Simulation summary

* trigonal VTe2 in P-3m1, #164: r2SCAN+D3(BJ) magnetic moment per atom 0.42 μB/atom
* cubic Co8N in Fm-3m, #225: DFT-r2SCAN magnetic moment per atom 1.47 μB/atom
* trigonal GdInO3 in P3m1, #156, 1 + 1 superlattice: DFT-PBEsol magnetic moment per atom 1.40 μB/atom
* cubic Cr3Co in Pm-3n, #223: DFT-r2SCAN magnetic moment per atom 0.69 μB/atom
* trigonal MnS2 in P-3m1, #164: DFT (LDA) magnetic moment per atom 0.77 μB/atom
* cubic K2FeRuO6 in Fm-3m, #225, 1 + 1 superlattice: LAK (remark: doubtful) magnetic moment per atom 0.40 μB/atom
* monoclinic Co3Ni in C2/m, #12: DFT (LDA) magnetic moment per atom 1.32 μB/atom
* CoPd3 in I4/mmm: DFT-r2SCAN magnetic moment per atom 0.74 μB/atom; vs measured: CoPd3 (alloy, Fm-3m): saturation moment per atom 0.85 μB (magnetic induction)
* monoclinic HfTiI5Br in Cm, #8, 1 + 1 superlattice: DFT (LDA) (remark: doubtful: the k-mesh, or the interpolation on it, may be too coarse) magnetic moment per atom 0.09 μB/atom
* CrSCl, 2D sheet, two layers, parallel, Cl over Cr: r2SCAN+rVV10 magnetic moment per atom 1.00 μB/atom
* hexagonal Co5Cu in P-6m2, #187: DFT-r2SCAN magnetic moment per atom 1.46 μB/atom
* hexagonal MnCoSi in P6_3/mmc, #194: DFT-PBEsol magnetic moment per atom 0.82 μB/atom
* rhombohedral NiAuAg2 in R3m, #160: DFT-r2SCAN magnetic moment per atom 0.14 μB/atom
* hexagonal Ti10VCr in P-62m, #189, 1 + 1 superlattice: TM magnetic moment per atom 0.25 μB/atom
* orthorhombic CoNiSi2 in Pmm2, #25, 1 + 1 superlattice: DFT (LDA) magnetic moment per atom 0.00 μB/atom
* orthorhombic Sn2MoWO8 in Imm2, #44, 1 + 1 superlattice: revTPSS magnetic moment per atom 0.22 μB/atom